Benchmark for Ba2HoRuO6 (Fm-3m)

Volume
- expt.: 14.51 Å³/atom (diffraction)
- calculated, r²SCAN: 14.46 Å³/atom